DFT results

- HfZr2N3 (C2/m), -3% [001] uniaxial strain, lateral dimensions fixed: r2SCAN mean NN distance 2.232 Å, shortest bond length from Zr to its first coordination sphere 2.236 Å, d_max from Zr to its first coordination shell 2.326 Å
- Hf4ZrN5 (I4/mmm), -1% biaxial strain in the (001) plane: PET-MAD-S 1.6 (machine-learned potential) volume 11.5 A^3/atom
- NiSi (F-43m), at 12 gigapascals: r2SCAN (remark: without LO-TO splitting) highest Γ-point phonon frequency 435 cm^-1; vs expt.: NiSi (Pnma): highest zone-centre phonon = 398 cm⁻¹ (film, Raman scattering at room temperature)
- Fe4BiP (P4mm): PBE D(E) averaged from about 0.4 eV below to about 0.4 eV above EF 0.979 states/eV per atom, maximum site-projected spin moment 2.550 μ_B
- In3TeSeS (Cm), at 4.5 GPa: HSE06@PBE theoretical VBM–CBM gap 0.88 eV
- InAl2 (I4/mmm), at 4 gigapascals: PBEsol volume 18.3 A^3/atom
- Cd4SnS3Te2 (I4mm): TPSS D(E) averaged from about 0.2 eV below to about 0.2 eV above EF 0.168 states/eV per atom
- CdSnO2 (P4/nmm): PBE D(E) averaged from about 0.2 eV below to about 0.2 eV above EF 0.179 states/eV per atom